| crystal | space group | system | functional | remark | result | expt. |
|---|---|---|---|---|---|---|
| ZrVO4 | P2/c | neutral Zr vacancy, 24-atom cell | PBEsol+DMFT | - | highest long-lived on-site d-electron moment in the paramagnetic (PM) phase 0.046 μ_B; largest instantaneous d-electron local moment 1.462 μ_B | - |
| RbGdO2 | #166 | (11-20) slab, 7.0 Å film | PBEsol | - | surface energy γ 0.9 J/m^2 | - |
| VP2O7 | #15 | - | r2SCANh | - | computed E_gap (HOMO-LUMO) 3.299 eV; largest on-site spin moment 0.808 μ_B | - |
| Al2MnWO8 | #65 | - | PBEsol | without LO-TO splitting | maximum zone-center phonon frequency (no LO-TO splitting) 873 cm-1 | - |
| Ni9GeSb2 | #123 | - | rMS-RPBEl | - | electronic DOS in a window of about ±0.4 eV centered on the Fermi energy 0.718 states/eV per atom | - |
| Cd3Hg4ZnS8 | #6 | V_S⁰ defect (site 4 of 8), 32-atom cell | r2SCAN | - | computed maximum gap around the Fermi energy 1.277 eV; computed E_gap (HOMO-LUMO) 1.277 eV | - |
| LaAg4Zn8 | C2/m | neutral Zn vacancy (site 4 of 4), 26-atom cell | vdW-DF-cx | - | electronic DOS in a window of about ±0.4 eV centered on the Fermi energy 0.411 states/eV per atom | - |
| TaWS3Te | #8 | 2D sheet, 1 layer | r2SCAN+D3(BJ) | doubtful | work function Φ 5.8 eV | - |
| GaAlB2P4 | Pm | - | r2SCAN | - | lattice parameter a 6.112 Å; cell length b 3.531 Å; c-axis lattice parameter 6.256 Å | - |
| MgCd4S3Te2 | #119 | - | TM | - | computed smallest valence-to-conduction band gap at the same k-point 1.047 eV | - |
| MgRh2Ni | #119 | - | SevenNet-l3i5 (machine-learned potential) | - | mean atomic volume 14 A^3/atom | - |
| Cs4BeAs2 | R-3m | - | PET-OMAD-S (machine-learned potential) | - | Voigt–Reuss–Hill shear modulus 5.61 GPa; polycrystalline Young's modulus (Hill) 14.86 GPa; single-crystal elastic constant C11 22.77 GPa; single-crystal elastic constant C12 11.83 GPa; single-crystal elastic constant C13 7.06 GPa; single-crystal elastic constant C33 30.05 GPa | - |
| Cu2BiInSe4 | #121 | Se_Bi⁰ defect, 32-atom cell | r2SCAN | - | mean radial displacement of the defect's first coordination shell (positive outward) -0.100 Å; largest displacement of a host atom 0.198 Å | - |
| RhNiP | #129 | (100) slab, 8.7 Å film | LDA | - | electronic DOS in a window of about ±0.2 eV centered on the Fermi energy 0.456 states/eV per atom | - |
| BaAg2GeS4 | I222 | (001) surface, 15.9 Å film | HSE12 | - | computed smallest valence-to-conduction band gap at the same k-point 2.441 eV | - |
| MgO | #225 | - | MACE-MPA-0+D3(BJ) (machine-learned potential) | - | mean atomic volume 9 A^3/atom | volume = 9.35 Å³/atom (300 K, diffraction) |
| SrCaAuSi3 | #69 | - | r2SCAN | - | lattice parameter a 8.293 Å; cell length b 9.061 Å; c-axis lattice parameter 14.34 Å | - |
| Hf3Ti2In3 | #193 | - | r2SCAN | - | computed Eg 0.0 eV | - |
| KInGe2O6 | #15 | (001) slab, 5.4 Å film | HISS | - | computed smallest valence-to-conduction band gap at the same k-point 3.409 eV | - |
| Hf3TiP4 | #156 | (11-20) slab, 9.0 Å film | r2SCAN+SOC | - | work function Φ 4.0 eV | - |
| ScCoP | #62 | (010) slab, 3.7 Å film | PBEsol+DMFT | - | highest long-lived on-site d-electron moment in the paramagnetic (PM) phase 0.107 μ_B; largest instantaneous d-electron local moment 1.371 μ_B | - |
| Ba2SrPd | #71 | (010) slab, 6.1 Å film | HSE06 | doubtful: it includes the strain energy of another functional's geometry | surface energy γ 0.3 J/m^2 | - |
| V2MnBr6 | #12 | - | optB86b-vdW | not the ground state; doubtful: it includes the strain energy of another functional's geometry | E_f -1.1 eV/atom | - |
| Fr4TeO5 | #79 | Nb_Te defect, 1 in 4 | PBEsol | doubtful: the cell's symmetry or starting geometry may have kept it from a lower structure | energy of substitution -4.3 eV | - |
| LiCdBO3 | #2 | (110) slab, 13.1 Å film | HSE06 | - | computed Eg 4.0 eV | - |
| alpha-TeO2 | #92 | Li_Te defect, 6.25% Li | r2SCAN | - | cell spin magnetic moment 1 μ_B; largest on-site spin moment 0.182 μ_B | - |
| Al4Se5S | #8 | - | vdW-DF-cx | doubtful: it includes the strain energy of another functional's geometry | E_f -0.9 eV/atom | - |
| Sn2Ge3C | #156 | (11-20) slab, 7.9 Å film | PBEsol | - | surface energy γ 0.7 J/m^2 | - |
| Si2CGe | #42 | (110) slab, 8.1 Å film | HSE06 | - | computed smallest valence-to-conduction band gap at the same k-point 0.296 eV | - |
| HfZrSSe3 | - | neutral Zr vacancy in a sheet, 48-atom cell | HSE06 | - | computed maximum gap around the Fermi energy 1.625 eV; computed E_gap (HOMO-LUMO) 1.625 eV | - |
| BaBiO3 | #2 | - | PBEsol | - | lattice parameter a 6.114 Å; cell length b 6.116 Å; c-axis lattice parameter 6.145 Å | - |
| HfWO5 | #1 | - | HSE06 | - | computed Eg 2.1 eV | - |